* Sr₂YS₃ (space group No. 164): optB88-vdW density of states within about 0.2 eV of the Fermi level 0.256 states/eV per atom
* Ba₂IrO₄(001) surface (space group No. 139), slab thickness = 6.6 Å: TM density of states within about 0.2 eV of the Fermi level 0.552 states/eV per atom
* ScNiAl(101̄0) surface (space group No. 189), slab thickness = 11.8 Å: HSE (remark: doubtful) density of states within about 0.2 eV of the Fermi level 0.581 states/eV per atom
* TiAuAl (space group I4mm): v2-sregTM density of states within about 0.2 eV of the Fermi level 0.535 states/eV per atom, mean Fermi velocity 4.061 10⁵ m/s
* FeCo8 (space group I4/mmm): GGA-PBEsol density of states within about 0.2 eV of the Fermi level 1.038 states/eV per atom, spin polarisation near the Fermi level -69.72 %, shear modulus (Hill average) 109.2 GPa, Young's modulus (Hill average) 284.3 GPa, elastic constant C11 411.8 GPa, elastic constant C12 107.4 GPa
* Nb₂Fe(100) surface (space group No. 140), slab thickness = 9.0 Å: GGA-PBEsol density of states within about 0.2 eV of the Fermi level 1.217 states/eV per atom, spin polarisation near the Fermi level -0.06 %, largest spin moment on one atom 0.520 μB
* Hf₄ZrFe₅ (space group No. 123): TM density of states within about 0.2 eV of the Fermi level 0.325 states/eV per atom
* ZrTi6Sb6 (space group P6/mmm), (10-11) surface, 4.3 Å film: r²SCAN density of states within about 0.2 eV of the Fermi level 0.824 states/eV per atom
* NiAg2Cu4 (space group R3m), (11-20) surface, 6.6 Å film: GGA-PBEsol density of states within about 0.2 eV of the Fermi level 0.495 states/eV per atom, spin polarisation near the Fermi level -22.49 %, largest spin moment on one atom 0.439 μB
* MgYNi₂Ga₂(112̄0) surface (space group No. 164), slab thickness = 4.2 Å: r²SCAN density of states within about 0.2 eV of the Fermi level 0.793 states/eV per atom
* MgHfZrAg(110) surface (space group No. 99), slab thickness = 6.7 Å: GGA-PBEsol density of states within about 0.2 eV of the Fermi level 1.095 states/eV per atom
* Ti₂TaCu₆(101̄0) surface (space group No. 191), slab thickness = 12.6 Å: r²SCAN+SOC density of states within about 0.2 eV of the Fermi level 0.866 states/eV per atom
* Co2AlGe2, (0001) film, about 9 Å thick (on the ordered crystal's own axes), with Ga for the outermost Ge: GGA-PBEsol density of states within about 0.2 eV of the Fermi level 0.739 states/eV per atom
* La₂Mn₂CGe₂(010) surface (space group No. 12), slab thickness = 8.2 Å: r²SCAN density of states within about 0.2 eV of the Fermi level 0.609 states/eV per atom, spin polarisation near the Fermi level 2.09 %, largest spin moment on one atom 3.291 μB
* LaCoPO (space group No. 129): vdW-DF-C09 density of states within about 0.2 eV of the Fermi level 0.368 states/eV per atom, spin polarisation near the Fermi level 2.19 %, largest spin moment on one atom 0.508 μB [experiment: ordered moment 0.295 μB (powder, for Co, dc magnetisation in the ferromagnetic phase)]
* Ti₃Ir₂CuGaAl₂ (space group No. 38): HSE density of states within about 0.2 eV of the Fermi level 0.274 states/eV per atom